First-principles data

Within GGA-PBEsol, FrRbK2Br2Cl2 [P2/m, no. 10] is found to have a theoretical bandgap energy of 4.4 eV.
Within r²SCAN, the (11-20) surface of CePdP [P63/mmc, no. 194] (slab thickness = 4.1 Å) is found to have a theoretical bandgap energy of 0.2 eV.
Within HSE, TiTa4C4 [I4/m] is found to have a theoretical bandgap energy of 0.0 eV.
The (10-11) surface of Ta7V6 [R-3m] (12.9 Å film) was studied in r²SCAN, where its theoretical bandgap energy equals 0.0 eV.
The (1 1 0) surface of LiSb3O4Cl2 [Amm2, no. 38] (slab thickness = 5.6 Å) was studied in HISS (remark: doubtful: the cell's symmetry or starting geometry may have kept it from a lower structure), where its theoretical bandgap energy equals 3.5 eV.
AuFeF6 [P-1, no. 2] was studied in PBEsol+DMFT, where its theoretical bandgap energy equals 1.2 eV.
Within HSE, the (0 0 1) surface of AgAl [P21/m, no. 11] (slab thickness = 19.9 Å) is found to have a theoretical bandgap energy of 0.0 eV.
The (10-10) surface of 2H delafossite AgAlO2 (slab thickness = 5.0 Å) was studied in HSE, where its theoretical bandgap energy equals 2.5 eV. Experiment gives bulk AgAlO2 (Pna21) a band gap of 2.95 eV (powder).
Within HISS, a (100) surface slab of BaAgCuSb2 (approximately 7 Å thick, indexed in the ordered unit cell, with Co on the outermost Cu sites) is found to have a theoretical bandgap energy of 0.0 eV.
Within HSE, the (110) surface of HfZrRuRh [F-43m] (6.9 Å film) is found to have a theoretical bandgap energy of 0.0 eV.
Within HSE, the (1 0 0) surface of LaPtBN [P4/nmm, no. 129] (slab thickness = 5.7 Å) is found to have a theoretical bandgap energy of 0.0 eV. As measured, bulk LaPtBN (P4/nmm) has a band gap of 0 eV (a metal, no gap).
Within rVV10, the (001) surface of PbPo [Fm-3m] (9.9 Å film) is found to have a theoretical bandgap energy of 0.4 eV.
Hf6InGaN [P3m1, no. 156] was studied in mBEEF, where its theoretical bandgap energy equals 0.0 eV.
Within HSE, the (1 1 0) surface of B19 TiPt [Pmma, no. 51] (slab thickness = 7.1 Å) is found to have a theoretical bandgap energy of 0.0 eV.
Within r²SCAN, the (110) surface of RuPdP [F-43m] (7.8 Å film) is found to have a theoretical bandgap energy of 0.0 eV.
The (11-20) surface of MgZnGa [P-6m2, no. 187] (slab thickness = 8.7 Å) was studied in r²SCAN, where its theoretical bandgap energy equals 0.0 eV.
The (1 1 0) surface of ScPdAuZn [F-43m, no. 216] (slab thickness = 6.8 Å) was studied in GGA-PBEsol, where its theoretical bandgap energy equals 0.0 eV.
The (1 1 0) surface of Tl2TiCl2Br4 [C2/m, no. 12] (slab thickness = 11.5 Å) was studied in HSE, where its theoretical bandgap energy equals 2.8 eV.
The (10-10) surface of HgPo [P3121] (5.3 Å film) was studied in HSE, where its theoretical bandgap energy equals 1.0 eV.
The (0 0 1) surface of SrCaAg [C2/m, no. 12] (slab thickness = 14.5 Å) was studied in GGA-PBEsol, where its theoretical bandgap energy equals 0.0 eV.
Within HSE, the (0 1 0) surface of Cu2GeS2Se [Imm2, no. 44] (slab thickness = 22.4 Å) is found to have a theoretical bandgap energy of 0.8 eV.
Within r2SCAN+D3(BJ), LiH3O2 [C2/m, no. 12] is found to have a theoretical bandgap energy of 5.7 eV.
The (100) surface of Sr2MnO3F [P4/nmm] (9.5 Å film) was studied in PBEsol+DMFT (remark: not the ground state), where its theoretical bandgap energy equals 1.2 eV.
Pt2Fe3Si2 [C2/m, no. 12] was studied in HSE (remark: doubtful: it relaxed to a cell whose proportions differ from the given one's by over 8%), where its theoretical bandgap energy equals 0.0 eV.